MoS2Se2W (P3m1), biaxial ε∥ = +2%, (0001) plane; LDA (remark: doubtful: the gap is so narrow that the bands may be crossed or inverted); theoretical Eg (direct) 0.865 eV [measured: MoS2Se2W (alloy, P63/mmc): optical gap = 1.74 eV (nanostructure, UV-Vis absorbance)]